Simulation summary

Q: What does PBE give for Al$_2$B$_3$N$_4$P in Imm2, No. 44?
A: The volume per atom is 8.9 Å³/atom.

Q: What does PBE give for β-LiPb in Pm-3m?
A: The electronic DOS in a window of about ±0.2 eV centered on the Fermi energy is 0.356 states/eV per atom, the ⟨v$_F$⟩ is 13.67 10⁵ m/s, the G$_{Hill}$ is 12.81 GPa, the polycrystalline Young's modulus (Hill) is 33.89 GPa, the elastic modulus C$_{11}$ is 46.05 GPa and the elastic modulus C$_{12}$ is 24.79 GPa.

Q: What does Stillinger-Weber (force field) give for HgZnSTe in P3m1, No. 156 (remark: without LO-TO splitting)?
A: The maximum zone-center phonon frequency (no LO-TO splitting) is 415 1/cm.

Q: What does rigid-ion Morse (force field) give for Ba$_3$Ti$_2$O$_7$ in Fmm2, No. 42 (+2% (001) biaxial strain) (remark: doubtful)?
A: The volume per atom is 14.7 Å³/atom.

Task: estimate the PBEsol result for PtPd2 in P-3m1.
Answer: electronic DOS in a window of about ±0.2 eV centered on the Fermi energy 2.040 states/eV per atom and ⟨v$_F$⟩ 2.942 10⁵ m/s

Q: What does PBE give for ordered Co$_2$In$_{0.5}$Ga$_{0.5}$ in P$\bar{6}$m2, No. 187?
A: The electronic DOS in a window of about ±0.2 eV centered on the Fermi energy is 1.662 states/eV per atom, the DOS spin polarization near E$_F$ is -64.74 % and the largest local spin magnetic moment μ$_{spin}$ is 1.351 Bohr magnetons.

Task: estimate the LDA result for CaFe2ZrO6 in R3.
Answer: largest local spin magnetic moment μ$_{spin}$ 3.582 Bohr magnetons

Task: estimate the PET-OMat-S (machine-learned potential) result for HfMoN$_2$ in P$\bar{6}$m2, No. 187.
Answer: volume per atom 12.6 Å³/atom

Task: estimate the PBE result for Hg$_4$SnGeSe$_8$ in C2, No. 5 (uniaxially strained by +2.4% along [010]).
Answer: volume per atom 29.5 Å³/atom

Task: estimate the SevenNet-0 (machine-learned potential) result for SrPbBiTaO$_6$ in Cm, No. 8.
Answer: volume per atom 17.5 Å³/atom

Q: What does PBEsol give for tin nitride in P6$_3$, No. 173 (remark: doubtful: the gap is so narrow that the bands may be crossed or inverted)?
A: The theoretical lowest direct bandgap is 0.127 eV.
Experiment gives Sn3N4 (Fd-3m) a band gap of 1.6 eV (powder, soft X-ray absorption and emission spectroscopy).

Task: estimate the PBE+U result for BaGdGe in Pnma, No. 62.
Answer: volume per atom 32.4 Å³/atom

Task: estimate the PBE result for EuNi2As2 in I4/mmm.
Answer: magnetic moment per atom 1.36 μB/atom

Q: What does PBEsol give for TiIn in P4/mmm, No. 123 (uniaxially strained by -0.75% along [100])?
A: The c lattice constant is 4.203 Å, the density ρ is 7.401 g/cc, the mean nearest-neighbor separation is 2.935 Å, the minimum first-shell coordination distance d$_{min}$ of In is 2.935 Å, the longest In bond length in the first coordination shell is 2.959 Å and the average strain perpendicular to the loading direction is 0.206 %.

Task: estimate the PBE result for Cu$_2$InGaO$_4$ in P$\bar{6}$m2, No. 187 (uniaxially strained by +0.75% along [0001]).
Answer: volume per atom 12.8 Å³/atom

Task: estimate the PET-OMat-S (machine-learned potential) result for Fe$_7$Sn$_4$ in P$\bar{6}$m2, No. 187 (remark: without LO-TO splitting).
Answer: maximum zone-center phonon frequency (no LO-TO splitting) 257 1/cm

Task: estimate the PBE result for WMn$_4$Co$_{10}$Ge$_5$ in R$\bar{3}$m, No. 166.
Answer: magnetic moment per atom 1.19 μB/atom

Q: What does SevenNet-0 (machine-learned potential) give for SrY$_2$Si$_2$ in P4mm, No. 99 (uniaxially strained by +1% along [001]) (remark: doubtful: it relaxed to a cell whose proportions differ from the given one's by over 8%)?
A: The elastic strain energy is 0.377 meV atom⁻¹ and the uniaxial stress (+ tensile, − compressive) is 0.338 GPa.

Q: What does rigid-ion Morse (force field) give for MnZnO$_2$ in P3m1, No. 156 (uniaxially strained by +1.6% along [1$\bar{1}$00]) (remark: not the ground state)?
A: The volume per atom is 12.7 Å³/atom.

Task: estimate the PBEsol result for tellurium-I.
Answer: elastic modulus C$_{44}$ 46.79 GPa, isotropic Poisson ratio (VRH) 0.234, polycrystalline P-wave velocity 3.227 km/s, transverse acoustic velocity v$_T$ in polycrystalline form 1.902 km/s and elastic-constant Debye temperature T$_D$ 198.2 K
In the lab, it shows a C44 of 30.94 GPa (single crystal), a Poisson's ratio of 0.33 (hexagonal), a longitudinal speed of sound of 2610 m/s (hexagonal, 293 K), a transverse speed of sound of 1.41 km/s (polycrystal, 98% dense, ultrasonic pulse-echo) and a Debye temperature of 153 K (low-temperature value).

Task: estimate the mBJ result for Ge3Si3N8 in Pm (remark: doubtful).
Answer: hole effective mass (harmonic mean over directions) 1.971 m0

Task: estimate the r2SCAN result for Mg$_6$S$_3$Se$_2$Te in Cm, No. 8 (remark: doubtful).
Answer: hole effective mass (harmonic mean over directions) 0.722 m0

Q: What does LDA give for In$_4$PO$_4$I in C2/m, No. 12 (remark: doubtful: it includes the strain energy of another functional's geometry)?
A: The ΔE$_f$ is -1.19 eV per atom.

Q: What does PBE give for a freestanding sheet of germanium telluride?
A: The conduction band minimum below the vacuum level is 4.45 eV.